{"formula": "NaLiSe", "sg": "F-43m", "xc": "DFT (PBE)", "volume [Å³ per atom]": 22.8}
{"formula": "Ge2SnSiO8", "sg": "Pm", "case": "-1% biaxial strain in the (001) plane", "xc": "PET-OMat-S+D3(BJ) (machine-learned potential)", "volume [Å³ per atom]": 9.7}
{"formula": "tungsten diselenide", "case": "2D sheet", "xc": "hybrid DFT (HSE06)", "calculated band gap [eV]": 2.18}
{"formula": "AgAsSe2", "sg": "R-3m", "xc": "DFT (PBEsol)", "volume [Å³ per atom]": 20.6, "expt.": "volume = 22.54 Å³/atom (diffraction)"}
{"formula": "ordered Mg0.4Cd0.4Hg0.2S", "sg": "R3m", "xc": "PET-MAD-S 1.6+D3(BJ) (machine-learned potential)", "volume [Å³ per atom]": 24.1}
{"formula": "ThRu2Ge2", "sg": "I4/mmm", "xc": "DFT (r2SCAN)", "density of states within about 0.2 eV of the Fermi level [states/eV per atom]": 0.440, "shear modulus (Hill average) [GPa]": 77.70, "Young's modulus (Hill average) [GPa]": 201.1, "elastic constant C11 [GPa]": 254.1, "elastic constant C12 [GPa]": 143.5, "elastic constant C13 [GPa]": 105.6}
{"formula": "Zn4SSe2Te", "sg": "Pm", "xc": "DFT (PBEsol)", "mean electron effective mass [electron masses]": 0.11}
{"formula": "ordered Hf0.5Zr0.5SiO4", "sg": "I-4m2", "case": "+2% biaxial strain in the (110) plane, other dimensions held", "xc": "DFT (PBEsol)", "mean in-plane stress, positive in tension [GPa]": 9.894}